Formula; Symmetry; lab value; Functional; Remark; Result
Ni3US4; Pm-3n; -; r2SCAN; -; "site magnetic moment (max.) 2.00 μB; saturation magnetic polarisation Js 0.20 T; magnitude of the spin polarization at the Fermi level 4 %; ferromagnetic stabilization energy relative to the lowest competing magnetic order 25 meV per magnetic atom"
NiMnF4; C2/c; -; r2SCAN+U; -; "site magnetic moment (max.) 4.29 μB; saturation magnetic polarisation Js 0.51 T; ferromagnetic stabilization energy relative to the lowest competing magnetic order -17 meV per magnetic atom"
Gd2AsF3; P-3m1; -; r2SCAN; -; "site magnetic moment (max.) 6.91 μB; saturation magnetic polarisation Js 0.00 T; ferromagnetic stabilization energy relative to the lowest competing magnetic order -8 meV per magnetic atom"
Mn3Fe2O2F8; Pnnm; -; r2SCAN+U; -; "site magnetic moment (max.) 4.25 μB; saturation magnetic polarisation Js 0.00 T; ferromagnetic stabilization energy relative to the lowest competing magnetic order -103 meV per magnetic atom"
BaMn2O4; Ama2; -; r2SCAN+U+rVV10; -; "site magnetic moment (max.) 3.22 μB; saturation magnetic polarisation Js 0.00 T; ferromagnetic stabilization energy relative to the lowest competing magnetic order -40 meV per magnetic atom"
Mn2Fe3Al3; I4/mmm; -; r2SCAN; the magnetic order is undecided; "site magnetic moment (max.) 2.83 μB; saturation magnetic polarisation Js 1.43 T; magnitude of the spin polarization at the Fermi level 31 %; ferromagnetic stabilization energy relative to the lowest competing magnetic order 3 meV per magnetic atom"
KCuCl3; Pnma; -; r2SCAN; -; "site magnetic moment (max.) 0.47 μB; saturation magnetic polarisation Js 0.00 T; ferromagnetic stabilization energy relative to the lowest competing magnetic order -62 meV per magnetic atom"
BaCrSe3; P63/mmc; -; r2SCAN; -; "site magnetic moment (max.) 2.75 μB; saturation magnetic polarisation Js 0.00 T; magnitude of the spin polarization at the Fermi level 0.0 %; ferromagnetic stabilization energy relative to the lowest competing magnetic order -13 meV per magnetic atom"
MgCo2; Fd-3m; -; r2SCAN; -; "site magnetic moment (max.) 1.85 μB; saturation magnetic polarisation Js 0.94 T; magnitude of the spin polarization at the Fermi level 58 %; ferromagnetic stabilization energy relative to the lowest competing magnetic order 121 meV per magnetic atom"
Lu3Ru9Be2B4; P6/mmm; -; r2SCAN; -; "site magnetic moment (max.) 0.20 μB; saturation magnetic polarisation Js 0.07 T; magnitude of the spin polarization at the Fermi level 9 %; ferromagnetic stabilization energy relative to the lowest competing magnetic order 1 meV per magnetic atom"
WF3; Im-3; -; r2SCAN+U+rVV10; -; "site magnetic moment (max.) 1.50 μB; saturation magnetic polarisation Js 0.00 T; ferromagnetic stabilization energy relative to the lowest competing magnetic order -18.3 meV per magnetic atom"
double perovskite Cs2NaYbCl6; -; -; r2SCAN; -; "site magnetic moment (max.) 0.89 μB; saturation magnetic polarisation Js 0.00 T; ferromagnetic stabilization energy relative to the lowest competing magnetic order -1 meV per magnetic atom"
Zr3Ti3P2S4; P3m1; -; r2SCAN; the magnetic order is undecided; "site magnetic moment (max.) 0.26 μB; saturation magnetic polarisation Js 0.09 T; magnitude of the spin polarization at the Fermi level 68 %; ferromagnetic stabilization energy relative to the lowest competing magnetic order -0.1 meV per magnetic atom"
LaNiPt4; P6/mmm; -; r2SCAN; -; "site magnetic moment (max.) 0.81 μB; saturation magnetic polarisation Js 0.12 T; magnitude of the spin polarization at the Fermi level 13 %; ferromagnetic stabilization energy relative to the lowest competing magnetic order 5 meV per magnetic atom"
Eu2Pd6Cu; Fm-3m; -; r2SCAN; -; "site magnetic moment (max.) 6.61 μB; saturation magnetic polarisation Js 0.00 T; magnitude of the spin polarization at the Fermi level 0.0 %; ferromagnetic stabilization energy relative to the lowest competing magnetic order -4.1 meV per magnetic atom"
Cu2O3; R-3c; -; PBE; -; "site magnetic moment (max.) 0.34 μB; saturation magnetic polarisation Js 0.00 T; magnitude of the spin polarization at the Fermi level 0.0 %; ferromagnetic stabilization energy relative to the lowest competing magnetic order -2 meV per magnetic atom"
TlFe3Te3; P21/m; -; r2SCAN; -; "site magnetic moment (max.) 3.03 μB; magnitude of the spin polarization at the Fermi level 21 %"
KFe2AsO5; R3; -; r2SCAN; the magnetic order is undecided; "site magnetic moment (max.) 3.89 μB; saturation magnetic polarisation Js 0.00 T; ferromagnetic stabilization energy relative to the lowest competing magnetic order -224 meV per magnetic atom"
LaFeO3; P31c; LaFeO3 (Pnma): ordered moment 3.77 μB (powder, for Fe, time-of-flight neutron diffraction), saturation magnetisation 0.008294 T (weak ferromagnetism of canted antiferromagnet); r2SCAN+U; -; "site magnetic moment (max.) 3.90 μB; saturation magnetic polarisation Js 0.00 T; ferromagnetic stabilization energy relative to the lowest competing magnetic order -141.1 meV per magnetic atom"
Fe3Br2Cl6; P1; -; r2SCAN; -; "site magnetic moment (max.) 3.73 μB; saturation magnetic polarisation Js 0.25 T; ferromagnetic stabilization energy relative to the lowest competing magnetic order -71 meV per magnetic atom"
TiV2S4; Pmna; -; r2SCAN; -; "site magnetic moment (max.) 1.92 μB; saturation magnetic polarisation Js 0.00 T; ferromagnetic stabilization energy relative to the lowest competing magnetic order -174 meV per magnetic atom"
MnSb2Se4; P-3m1; -; r2SCAN+rVV10; -; "site magnetic moment (max.) 4.09 μB; saturation magnetic polarisation Js 0.00 T; ferromagnetic stabilization energy relative to the lowest competing magnetic order -311 meV per magnetic atom"
Na2MnSnSe4; I-4; -; r2SCAN; -; "site magnetic moment (max.) 4.28 μB; saturation magnetic polarisation Js 0.00 T; ferromagnetic stabilization energy relative to the lowest competing magnetic order -8 meV per magnetic atom"
Rb2CoPtF6; P4/mmm; -; r2SCAN+U; -; "site magnetic moment (max.) 2.59 μB; saturation magnetic polarisation Js 0.00 T"